Computed values

We ran DFT (PBEsol) on RbPbBi [P6_3mc] (remark: without LO-TO splitting) and found that its maximum zone-center phonon frequency (no LO-TO splitting) is 120 cm^-1. When Mn8Cr [I4/mmm] is calculated with DFT (PBEsol), the magnetic moment per atom is 0.5 μ_B/atom. When MoCo5 [Cmmm] (biaxially strained by -3% in the (100) plane) is calculated with BEEF-vdW, the magnetic moment per atom is 0.8 μ_B/atom. When Mg4Mo3WN8 [Imm2] (-2% biaxial strain in the (001) plane) is calculated with MACE-MPA-0 (machine-learned potential), the E(ε) − E(0) is 10.38 meV atom⁻¹ and the average of the two in-plane principal stresses (tension taken as positive) is -8.422 GPa. When Mg6MnAs2 [P-62m] (+1.5% uniaxial strain along [0001], other dimensions held) is calculated with PBEsol+SOC, the DOS near EF (about ±0.2 eV) is 0.618 states/eV per atom, the maximum site-projected spin moment is 3.427 μB and the magnitude of the largest atomic orbital magnetic moment is 0.030 μB. When Cu2HgSiTe4 [Pmn2_1] is calculated with SevenNet-l3i5 (machine-learned potential), the shear modulus (VRH average) is 16.96 GPa, the VRH Young's modulus is 45.12 GPa, the Poisson's ratio (Voigt–Reuss–Hill average) is 0.330, the vL (polycrystal) is 3.275 km s⁻¹, the transverse elastic wave velocity in the polycrystal is 1.649 km s⁻¹ and the ΘD (elastic) is 179.6 K. When Sc4FeZn3 [P4/mmm] is calculated with hybrid DFT (HSE06), the atomic volume is 18 Å^3/atom. We ran DFT (r2SCAN) on Cu4InGaAl2S8 [Amm2] and found that its onset energy of strong light absorption (abs. coeff. 10/μm) is 2.779 eV, its 589 nm reflectivity is 23.54 %, its index of refraction n for 589 nm light is 2.868, its optical constant k at λ = 589 nm is 0.208, its index of refraction n for 193 nm light is 2.365 and its optical constant k at λ = 193 nm is 1.529. Experimentally, AgCNS (C2/c) has a formation enthalpy of 88 kJ/mol (298 K). We ran LAK on orthorhombic AgCNS [Pnnm] (remark: doubtful: it includes the strain energy of another functional's geometry) and found that its formation energy per atom is 0.1 eV per atom. We ran SevenNet-l3i5 (machine-learned potential) on CdAlAsTe [R3m] and found that its elastic constant C44 is 15.21 GPa, its Poisson's ratio (Voigt–Reuss–Hill average) is 0.328, its vL (polycrystal) is 3.817 km s⁻¹, its transverse elastic wave velocity in the polycrystal is 1.933 km s⁻¹ and its ΘD (elastic) is 209.9 K. When TaMnIrRh [I-4m2] is calculated with DFT-LDA (remark: doubtful: it includes the strain energy of another functional's geometry), the formation energy per atom is -0.4 eV per atom. We ran non-SCC DFTB+LJ (tight binding) on r-BN [R3m] and found that its average electron effective mass is 0.79 m₀.